Calculated properties

According to GGA-PBEsol, Ti5Ru6Zn (C2/m) has a density of states within about 0.4 eV of the Fermi level of 0.522 states/eV per atom.
At the HSE level, Ca₃SbBr₃ (No. 221) shows an onset of strong absorption (10 per μm) of 2.884 eV, a reflectance at 589 nm of 15.81 %, a refractive index at 589 nm of 2.320, an extinction coefficient at 589 nm of 0.000, a refractive index at 193 nm of 1.735 and an extinction coefficient at 193 nm of 0.993.
According to HSE12, BaNi₂Si (No. 194) has a density of states within about 0.2 eV of the Fermi level of 0.515 states/eV per atom.
When TbTl3 (Pm-3m) is measured, the volume is 25.66 Å³/atom (diffraction). According to r²SCAN, L12 TbTl₃ (remark: not the ground state) has a volume of 26.6 Å³ per atom.
According to r²SCAN, the (10-11) surface of YSi2 (P6/mmm) (10.4 Å film) has a surface energy of 0.62 J/m².
According to GGA-PBEsol, a neutral La-on-In antisite (next to 2 In and 8 La) in La5In3 (C2/c) (32-atom cell, La-rich) has a formation energy of -0.10 eV.
At the HSE level, the (110) surface of ZrTaRu (I4mm) (11.3 Å film) shows a theoretical band gap of 0.00 eV.
According to HISS, Hf₄In₂BN (No. 164) has a density of states within about 0.2 eV of the Fermi level of 0.273 states/eV per atom.
At the r²SCAN level, the (001) surface of Cd₂CuP₂O₈ (No. 2) (film thickness 6.5 Å) shows an ionization energy of 6.84 eV.
At the r²SCAN+rVV10 level, Zr at the Ti position (ZrTi) in TiNb₃C₂As₂ (No. 156) (1-in-4 replacement) shows a density of states within about 0.4 eV of the Fermi level of 0.293 states/eV per atom.
According to r²SCAN, TiRuAl₅ (No. 123) has a density of states within about 0.4 eV of the Fermi level of 0.400 states/eV per atom.
At the GGA-PBEsol level, Ga substituting for Sn in Ca6SnO8 (Fm-3m) (1 in 4) shows a substitution energy of 2.14 eV.
According to vdW-DF2, a neutral O interstitial in FeIr2 (P21/m) (24-atom cell, Ir-rich) (remark: doubtful: it includes the strain energy of another functional's geometry) has a formation energy of 2.74 eV.
At the r²SCAN level, YSc₅P₆ (No. 12) shows a shortest distance between two atoms of 2.633 Å.
At the LDA level, the neutral In vacancy (VIn) (site 4 of 5) in In₅AlN₅As (No. 156) (supercell size: 36 atoms) (remark: doubtful: the moment doesn't fit the electron count, so bands are partly filled on this k-mesh) shows a net spin moment of the cell of 0.520 μB and a largest spin moment on one atom of 0.058 μB.
According to TASK, C at the N position (CN) (site 2 of 4) in In₂AlN₃ (No. 146) (1-in-24 replacement) has a theoretical widest gap near the Fermi level of 1.103 eV and a theoretical gap between filled and empty levels of 0.000 eV.
At the MS1 level, MgLa₂InN (No. 123) shows a density of states within about 0.4 eV of the Fermi level of 0.388 states/eV per atom.
At the r²SCAN+rVV10 level, a neutral Si vacancy (site 7 of 8) in HfTiNi2Si8 (P1) (36-atom cell, from the pure elements) shows a formation energy of 1.42 eV.
According to HSE, ordered CdS₀.₈Te₀.₂ (No. 119) has a volume of 27.3 Å³ per atom.
According to HSE12s, Sc₄SnBiN₂ (No. 187) has a theoretical band gap of 0.00 eV.
At the HSE12s level, rock-salt titanium(III) nitride shows a density of states within about 0.4 eV of the Fermi level of 0.315 states/eV per atom.
According to LDA, C at the N position (C_N) (next to 3 Hf and 3 V) in HfV₃Ga₂N₂ (No. 156) (1-in-8 replacement) has a density of states within about 0.4 eV of the Fermi level of 0.667 states/eV per atom and a largest spin moment on one atom of 0.004 μB.
According to optB88-vdW, neutral antisite Ga on the Se sublattice (GaSe) (next to 1 Ga and 3 In) in ordered In₁.₅Ga₁.₅Se₄ (No. 166) (28-atom cell, μi = μi(pure element)) (remark: doubtful: it includes the strain energy of another functional's geometry) has a formation energy of 1.40 eV.
According to MACE-MPA-0+D3(BJ) (machine-learned potential), Pb substituting for As in Sb2AsS2 (C2/m) (1 in 6) has a substitution energy of 0.48 eV.
At the GGA-PBEsol level, Ba₅Bi₂P (No. 2) shows a density of states within about 0.4 eV of the Fermi level of 0.620 states/eV per atom.
At the r²SCAN level, Zr3MnAl3Si2 (P-62m) shows a lattice constant a of 6.584 Å and a lattice constant c of 3.987 Å.
At the PET-OMAD-S (machine-learned potential) level, Pd₃PtCu₂Al₂ (No. 42) shows a bulk modulus of 175 GPa.
According to GGA-PBEsol, Al substituting for Ge in CaYPd5Ge2 (P4/mmm) (1 in 8) has a substitution energy of -0.02 eV.
At the LDA level, a neutral Ga vacancy (site 2 of 4) in Ga9NAs8 (P31m) (36-atom cell) shows a theoretical gap between filled and empty levels of 0.000 eV.
Experimentally, NaNbO3 (Pmc21) has an optical gap of 3.52 eV (at an unstated temperature, from a diffuse-reflectance Tauc plot, on a powder). At the HSE level, NaNbO3 (Pmc21) shows a theoretical widest gap near the Fermi level of 3.831 eV and a theoretical gap between filled and empty levels of 3.831 eV.
At the GGA-PBEsol level, LaScAs₂Te₂ (No. 31) shows an energy of mixing from ScAsTe and LaAsTe in the Pnma structure of 17.27 meV/atom.
According to vdW-DF3-opt2, the (110) surface of Ti₂CoCu (No. 225) (film thickness 6.3 Å) (remark: doubtful: it includes the strain energy of another functional's geometry) has a surface energy of 1.95 J/m².